DFT results

Within LDA, tetragonal zirconium oxide is found to have a Voigt–Reuss–Hill shear modulus of 85.61 GPa, a Hill Young's modulus E_H of 225.7 GPa, a stiffness matrix element C11 of 390.1 GPa, a stiffness matrix element C12 of 239.7 GPa and a stiffness matrix element C13 of 72.60 GPa. Measurements on it find a Young's modulus of 200 GPa (tetragonal, ceramic). Measurements on ZrO2 (monoclinic, P21/c) find a shear modulus of 96 GPa (polycrystal, 298 K). BiBr₂CuI₂ in P2/m, monoclinic (at p = 1.5 GPa) was studied in LDA+U, where its cell volume per atom equals 28 Å³/atom. ordered Ba₀.₅Sr₀.₅TiO₃ in Pm, monoclinic (+2.4% equibiaxial strain in (001)) was studied in PBE0, where its calculated E_g (direct) equals 4.533 eV. In experiments on Ba0.5Sr0.5TiO3 (alloy, Pm-3m), the smallest direct gap is 3.96 eV (film, optical transmittance). Within optB88-vdW, HfNbO₈Ti₂ in Pmmm, orthorhombic (remark: doubtful: it includes the strain energy of another functional's geometry) is found to have a ΔE_f of -3.3 eV per atom. HfSiO₄ (hafnium orthosilicate) in R3̄m, rhombohedral was studied in MACE-MPA-0 (machine-learned potential), where its cell volume per atom equals 23 Å³/atom. In the lab, HfSiO4 (I41/amd) shows a volume of 10.73 Å³/atom (diffraction). Within PET-OMat-S (machine-learned potential), AgCdErY in F4̄3m, cubic is found to have a ΔE_f of -0.3 eV per atom. GaAl5N3P3 in Cm (-1% biaxial strain in the (001) plane) was studied in PBEsol, where its distance from P to its farthest first-shell neighbor equals 2.456 angstrom and its lattice strain perpendicular to the (001) planes equals 0.812 %. Al₂CoRu in P4/mmm, tetragonal (applied [110]–[001] shear of +2.25%) was studied in PBEsol, where its N(E) within ~0.2 eV of E_F equals 0.587 states/eV per atom, its mean Fermi velocity ⟨v_F⟩ equals 3.829 10⁵ m/s, its strain energy E_s equals 2.566 meV/atom and its σ_shear equals 2.987 GPa.